DFT results

compound, space group, case, method, remark, result, experimental value
Sn₄Pt, No. 68, under uniaxial strain of +3% in the [001] direction, r²SCAN, -, lattice constant b 11.40 Å; density 9.142 g/cm³; mean NN distance 2.803 Å; shortest bond length from Sn to its first coordination sphere 2.803 Å; distance from tin to the furthest atom in its first coordination sphere 2.843 Å; average lateral strain -0.586 %, "Sn4Pt (Ccce): a = 6.426, b = 11.381, c = 6.397 Å (diffraction, on the paper's own axes)"
MnCdS₂, No. 122, -, PBE, -, total magnetic moment per atom 0.00 μB/atom, -
HfTi3O8, C2/m, -, optB88-vdW, doubtful, m_e* 0.94 mₑ, -
Pd3PtGe2Ga2, Pm, on the lattice of Pd3PtGe2Si2, PBEsol, -, electronic density of states at the Fermi level N(E_F) 0.300 states/eV per atom, -